## Ni5Ag2Sb in I4/mmm, No. 139
MACE-MPA-0 (machine-learned potential) results
softest optical mode frequency at q = 0 (negative if unstable): 85.38 cm⁻¹

## MgCdSe2 in Amm2, No. 38
HSE06 results
computed direct gap Eg,dir: 2.353 eV
Voigt–Reuss–Hill shear modulus: 11.16 GPa
Young's modulus (Voigt–Reuss–Hill average): 29.34 GPa
VRH Poisson's ratio: 0.315
vL (polycrystal): 3.139 km/s
polycrystalline shear wave velocity: 1.631 km/s

## pyrochlore Lu2Pt2O7, -3.6% equibiaxial strain in (111)
PET-OMAD-S (machine-learned potential) results
volume: 11 Å^3/atom

## Pd4Ag2Hg in Immm, No. 71
r²SCAN results
unit-cell parameter a: 2.936 angstrom
b lattice parameter: 3.827 angstrom
unit cell dimension c: 20.28 angstrom
ρ: 12.27 g/cm³
⟨dNN⟩: 2.807 angstrom

## C5H3Cl2HgI2N in C2/c, No. 15
LDA results
volume: 18 Å^3/atom
experimental value: volume = 19.44 Å³/atom (110 K, diffraction)

## Fe4Co5 in I4/mmm, No. 139
GGA-PBEsol results
bulk modulus: 222 GPa

## Mo3Se5Te in Cm
r2SCAN+D3(BJ) results
remark: doubtful: it includes the strain energy of another functional's geometry
enthalpy of formation: -0.7 eV atom⁻¹

## RbBe4As2P in C2/m, No. 12
TM results
volume: 17 Å^3/atom